{"formula": "Sr2TiSnO6", "sg": "P4/mmm", "xc": "CHGNet 0.3.0 (machine-learned potential)", "volume [Å³ per atom]": 13}
{"formula": "PdNiGe", "sg": "P63/mmc", "xc": "PET-OMat-S (machine-learned potential)", "volume [Å³ per atom]": 14}
{"formula": "Fe3Ni5", "sg": "Pmm2", "xc": "PBE", "volume [Å³ per atom]": 11}
{"formula": "ordered PbZr0.5Hf0.5O3", "sg": "P4mm", "xc": "MACE-MPA-0 (machine-learned potential)", "volume [Å³ per atom]": 15}
{"formula": "ordered In0.25Ga0.25Al0.5P", "sg": "P-42m", "case": "ε_[001] = -1.2%, uniaxial", "xc": "GFN1-xTB (tight binding)", "volume [Å³ per atom]": 23}
{"formula": "Zr2CoCu", "sg": "Pm", "case": "-0.75% uniaxial strain along [001]", "xc": "SevenNet-l3i5 (machine-learned potential)", "volume [Å³ per atom]": 17}
{"formula": "K2Sn2H5Br", "sg": "P4/mmm", "case": "at 1 gigapascals", "xc": "MACE-MPA-0 (machine-learned potential)", "volume [Å³ per atom]": 21}
{"formula": "CuAu-I ordered In0.5Ga0.5As", "sg": "P-4m2", "case": "(001) plane strained biaxially by +0.75%", "xc": "r2SCAN", "volume [Å³ per atom]": 26}
{"formula": "spinel CdIn2O4", "sg": "Fd-3m", "case": "+1.5% biaxial strain in the (001) plane", "xc": "PBEsol", "volume [Å³ per atom]": 14, "observed": "unstrained CdIn2O4 (Fd-3m): volume = 13.75 Å³/atom (diffraction)"}
{"formula": "Sn2Si3Ge5", "sg": "R3m", "case": "-4.5% uniaxial strain along [1-100]", "xc": "SevenNet-l3i5 (machine-learned potential)", "volume [Å³ per atom]": 24}
{"formula": "Ba2ZrSnO6", "sg": "P4/mmm", "case": "ε_[100] = +0.5%, uniaxial", "xc": "SevenNet-l3i5+D3(BJ) (machine-learned potential)", "volume [Å³ per atom]": 15}
{"formula": "ZnSCl", "sg": "P21/m", "xc": "PBE+D3(BJ)", "volume [Å³ per atom]": 19}
{"formula": "Pb2ZrNbO6", "sg": "P4/mmm", "case": "at 10 gigapascals", "xc": "PBEsol", "volume [Å³ per atom]": 13}
{"formula": "Sc2In2AlGaN6", "sg": "Pm", "case": "(010) plane strained biaxially by +1%", "xc": "PBE", "volume [Å³ per atom]": 11}
{"formula": "2H-AlN", "xc": "CHGNet 0.3.0+D3(BJ) (machine-learned potential)", "volume [Å³ per atom]": 10, "observed": "volume = 10.43 Å³/atom (diffraction)"}
{"formula": "ordered Sn0.25Si0.75O2", "sg": "C2/m", "case": "ε_[010] = +1%, uniaxial", "xc": "rigid-ion Morse (force field)", "volume [Å³ per atom]": 9}
{"formula": "RuIrCuAl", "sg": "P4mm", "xc": "PBE", "volume [Å³ per atom]": 13}
{"formula": "ordered W0.5Mo0.5S0.5Se1.5", "sg": "P3m1", "case": "ε_[11-20] = +1%, uniaxial", "xc": "PBE+D3(BJ)", "volume [Å³ per atom]": 19}
{"formula": "Pb2CdSn3Te6", "sg": "P4/mmm", "xc": "optB86b-vdW", "volume [Å³ per atom]": 32}
{"formula": "hexagonal LaBr3", "xc": "PBE", "volume [Å³ per atom]": 32, "observed": "volume = 30.98 Å³/atom (diffraction)"}
{"formula": "ZnInGe", "sg": "F-43m", "xc": "PET-OMAD-S (machine-learned potential)", "volume [Å³ per atom]": 22}
{"formula": "Ta4Si3Ge", "sg": "Pmmm", "xc": "PBEsol", "volume [Å³ per atom]": 16}
{"formula": "CoCu2Al2", "sg": "R3m", "case": "(0001) plane strained biaxially by +1%", "xc": "EAM (force field)", "volume [Å³ per atom]": 14}
{"formula": "zinc-blende AlP", "sg": "F-43m", "case": "-1% biaxial strain in the (110) plane", "xc": "GFN1-xTB (tight binding)", "volume [Å³ per atom]": 21}